Calculated properties

formula  symmetry  case  functional  remark  result  observed
orthorhombic PbMgSn3Se2Te3  Amm2  biaxial ε_∥ = +1%, (001) plane  r²SCAN  doubtful  strain energy 2.112 meV per atom  -
anti-CdCl2-type Cs2O  R-3m  biaxial ε_∥ = -1.5%, (0001) plane  r2SCAN+D3(BJ)  without LO-TO splitting  highest optical phonon frequency at Γ 292 1/cm  -
Ga5Al2P3Sb4  R3m  +3% biaxial strain in the (0001) plane, other dimensions held  MACE-MPA-0 (machine-learned potential)  -  strain energy 18.99 meV per atom; average in-plane normal stress (+ tensile, − compressive) 3.695 GPa  -
CuInTe2  I-42d  -1% biaxial strain in the (001) plane  HSE  -  mean atomic volume 30.2 Å3/atom  unstrained CuInTe2 (I-42d): volume 29.33 Å³/atom (diffraction)